Computed values

LDA gives Pb2AlNbO6 [P4/mmm] (+1% biaxial strain in the (001) plane) a volume of 12.0 Å³ per atom.

SevenNet-l3i5 (machine-learned potential) predicts that CrMnSb2 [Pnnm] has a volume of 20.0 Å³ per atom.

SevenNet-l3i5 (machine-learned potential) predicts that Ga2AlAs3 [Imm2] has a volume of 23.8 Å³ per atom.

PBEsol gives NaLi2CuMoSe4 [P-42m] (remark: not the ground state; doubtful) a density of states within about 0.2 eV of the Fermi level of 0.345 states/eV per atom and a spin polarisation near the Fermi level of 74.96 %.

When unstrained SiC (P3m1) is measured, the volume is 10.34 Å³/atom (diffraction). PET-OMat-S (machine-learned potential) predicts that 10H-silicon carbide [P3m1] ([0001] axis strained uniaxially by -1.2%) has a volume of 10.4 Å³ per atom.

PBEsol predicts that CHfNV [I-4m2] (cell parameters taken from TiHfCN) has a density of states within about 0.2 eV of the Fermi level of 0.457 states/eV per atom.

GFN1-xTB (tight binding) predicts that Si5Sn [Cmc2_1] has a volume of 24.8 Å³ per atom.

Stillinger-Weber (force field) gives ordered CdS0.75Se0.25 [Pmm2] ((001) biaxial strain, ε = +0.8%) a lowest optical phonon at the zone centre (negative if imaginary) of 86.17 cm⁻¹.

PBE predicts that Al3Rh [P4/mmm] (remark: without LO-TO splitting) has a highest zone-center phonon of 305 cm⁻¹.

PBEsol gives FeCo2NiB2 [Cm] (+2% biaxial strain in the (001) plane) a density of states within about 0.2 eV of the Fermi level of 1.042 states/eV per atom, a spin polarisation near the Fermi level of -47.65 % and a largest spin moment on one atom of 2.033 μB.

SevenNet-0+D3(BJ) (machine-learned potential) gives ordered HfS1.2Se0.8 [Cm] ((001) biaxial strain, ε = -3%) an energy relative to the unstrained cell of 18.47 meV/atom and a mean in-plane stress, positive in tension of -4.537 GPa.

r2SCAN gives Hf2O9Pb3Zr [Pmm2] (remark: doubtful) a hole mass (harmonic mean over directions) of 0.609 m_e.

r2SCAN predicts that cubic perovskite MoO3Pb (remark: without LO-TO splitting) has a highest zone-center phonon of 567 cm⁻¹.

PBEsol predicts that CN2SiTi2 [P3m1] has a volume of 9.0 Å³ per atom.

PBEsol predicts that S2Se3TeZn6 [C2] has a calculated smallest direct gap of 1.279 eV.

PBE gives ordered AlAs0.5Sb0.5 [R3m] ([11-20] axis strained uniaxially by +3%) a lowest optical phonon at the zone centre (negative if imaginary) of 58.64 cm⁻¹.

MACE-MPA-0 (machine-learned potential) gives N7Nb6Ta [R-3] a volume of 11.2 Å³ per atom.

Experiment gives Si0.5Ge0.5 (diamond-type random alloy, Fd-3m) a highest zone-centre phonon of 490 cm⁻¹ (film, 300 K, Raman scattering). PET-OMAD-S (machine-learned potential) predicts that ordered Si0.5Ge0.5 [Pmma] (-3% (010) biaxial strain, out-of-plane dimension fixed) (remark: without LO-TO splitting) has a highest zone-center phonon of 521 cm⁻¹.

PET-MAD-S 1.6 (machine-learned potential) gives O6Pb2SnZr [P4mm] ((110) biaxial strain, ε = -0.5%) a volume of 14.1 Å³ per atom.

PBE+U predicts that Ba3O14Si4V2 [C2] has a largest spin moment on one atom of 2.000 μB.

When unstrained BP (zinc-blende, F-43m) is measured, the electronic permittivity is 8.2. r²SCAN+D3(BJ)-ATM gives zinc blende boron phosphide ((001) biaxial strain, ε = +0.75%) a lowest optical phonon at the zone centre (negative if imaginary) of 815.4 cm⁻¹ and a mean electronic relative permittivity of 8.746.

SevenNet-l3i5 (machine-learned potential) gives MgPb3ZnTe5 [Cm] a volume of 33.7 Å³ per atom.

MACE-MPA-0 (machine-learned potential) predicts that Mo2N5TiZr2 [R-3m] has a lowest optical phonon at the zone centre (negative if imaginary) of 52.26 cm⁻¹.

PBEsol gives Fe2GaMn [I4/mmm] ((001) biaxial strain, ε = +1.5%) (remark: doubtful) an energy relative to the unstrained cell of 5.194 meV/atom.